Simulation summary

Within optB88-vdW, NiAl₂ (P3̄m1, trigonal) (-0.8% strain applied along the [0001] axis) is found to have a DOS within ~0.2 eV of EF of 0.407 states/eV per atom.
Sc₂ZnAl (P4/mmm, tetragonal) was studied in PBE, where its DOS within ~0.2 eV of EF equals 0.628 states/eV per atom and its Fermi velocity averaged over the Fermi surface equals 3.251 10⁵ m/s.
Ti2VCo3 (P3m1) (at 6 GPa) was studied in PBE, where its DOS within ~0.2 eV of EF equals 1.195 states/eV per atom, its spin polarization P close to the Fermi level equals -11.50 % and its largest on-site spin moment equals 0.855 μ_B.
AlB2-type VB₂ (ε_biax = -3% in the (0001) plane, all other strains zero) was studied in r2SCAN, where its DOS within ~0.2 eV of EF equals 0.367 states/eV per atom, its Fermi velocity averaged over the Fermi surface equals 5.338 10⁵ m/s, its strain energy Es equals 39.60 meV/atom and its average of the two in-plane principal stresses (tension taken as positive) equals -28.77 GPa.
Within r2SCAN, WMo2CrN4 (P-3m1) is found to have a DOS within ~0.2 eV of EF of 0.449 states/eV per atom.
Within RPBE, K₂PbHfO₄ (P3̄m1, trigonal) is found to have a DOS within ~0.2 eV of EF of 0.745 states/eV per atom.
Pb₂CoZnS₄ (P4/mmm, tetragonal) was studied in LDA, where its DOS within ~0.2 eV of EF equals 0.566 states/eV per atom and its spin polarization P close to the Fermi level equals -71.37 %.
Within PW91, CaCu5-type LaNi₅ (-0.8% biaxial strain parallel to (0001)) is found to have a DOS within ~0.2 eV of EF of 0.930 states/eV per atom, a spin polarization P close to the Fermi level of -33.93 % and a largest on-site spin moment of 0.333 μ_B.
Within revPBE, SnSi2 (P-3m1) (on the lattice of GeSi2) is found to have a DOS within ~0.2 eV of EF of 0.251 states/eV per atom.
PbGaGeH (P3m1) was studied in PBEsol, where its DOS within ~0.2 eV of EF equals 0.145 states/eV per atom.
Within PBEsol, Pt₂Al₃ (P3̄m1, trigonal) (-2.4% biaxial strain parallel to (0001)) is found to have a DOS within ~0.2 eV of EF of 0.167 states/eV per atom, a strain energy Es of 17.13 meV/atom and an average of the two in-plane principal stresses (tension taken as positive) of -7.376 GPa.
Within r2SCAN, a sheet of VSe2 (remark: doubtful) is found to have a DOS within ~0.2 eV of EF of 0.443 states/eV per atom and a largest on-site spin moment of 1.265 μ_B.
AgGaSeTe (P4mm) was studied in r2SCAN (remark: doubtful), where its DOS within ~0.2 eV of EF equals 0.501 states/eV per atom.
Within vdW-DF, Ag (Fm-3m) is found to have a DOS within ~0.2 eV of EF of 0.279 states/eV per atom, a Fermi velocity averaged over the Fermi surface of 14.12 10⁵ m/s, a Drude plasma energy ħω_p averaged over directions of 8.914 eV and a direction-averaged resistivity scaling figure of merit (ρ0λ) of 9.016 10⁻¹⁶ Ω m². When it is measured, the plasma energy is 9.1 eV (300 K, infrared Drude fit).
Within revTPSS, MnBi (P6₃/mmc, hexagonal) (-0.75% biaxial strain parallel to (112̄0)) is found to have a DOS within ~0.2 eV of EF of 0.478 states/eV per atom, a Fermi velocity averaged over the Fermi surface of 5.641 10⁵ m/s, a spin polarization P close to the Fermi level of 3.08 % and a largest on-site spin moment of 3.377 μ_B. Experiment gives MnBi (P63/mmc) an ordered moment of 3.9 μB (for Mn, at 5 K, by neutron diffraction, on a single crystal).
Within TPSS, PdPtSi₂ (P2₁/m, monoclinic) (keeping the PdNiSi₂ lattice) is found to have a DOS within ~0.2 eV of EF of 0.262 states/eV per atom.